rhombohedral Sb, -1% uniaxial strain along [11-20] / DFT-PBEsol (remark: doubtful: the average over energy may be far from the value at the Fermi level itself, and can even change the other way) / density of states within about 0.2 eV of the Fermi level: 0.079 states/eV per atom
Sn2LaNaO6 (space group Fm-3m) / DFT-r2SCAN / lattice constant a: 8.064 Å / density: 6.275 g/cm³ / mean distance to the nearest neighbour: 2.183 Å / shortest distance from Na to its first shell of neighbours: 2.851 Å / longest distance from Na to its first shell of neighbours: 2.851 Å
2H-SnS2 (space group P-3m1), +3% biaxial strain in the (0001) plane, other dimensions held / PBEsol+D3(BJ) / energy relative to the unstrained cell: 19.24 meV/atom / mean in-plane stress, positive in tension: 4.590 GPa
Co3Ir (space group Cmc21), +0.8% biaxial strain in the (001) plane / PET-OMat-S (machine-learned potential) / energy relative to the unstrained cell: 1.601 meV/atom / mean in-plane stress, positive in tension: 2.703 GPa
low clinoenstatite MgSiO3, +0.8% biaxial strain in the (010) plane / DFT-r2SCAN / lattice constant a: 9.450 Å / lattice constant b: 8.758 Å / lattice constant c: 5.207 Å / density: 3.180 g/cm³ / mean distance to the nearest neighbour: 1.695 Å / shortest distance from O to its first shell of neighbours: 1.590 Å [experiment: MgSiO3 (P21/c): a = 9.619, b = 8.832, c = 5.177 Å (on the paper's own axes); unstrained MgSiO3 (clinoenstatite, P21/c): density 3.19 g/cm³ (theoretical density)]
ZrSi (space group Cmmm) / DFT-PBE / lowest optical phonon at the zone centre (negative if imaginary): 104.3 cm⁻¹
SnHfS4 (space group Cm) / DFT-PBEsol / electron effective mass: 0.47 m_e
BaPbTi2O6 (space group P4/mmm) / DFT-PBEsol / formation energy: -2.83 eV/atom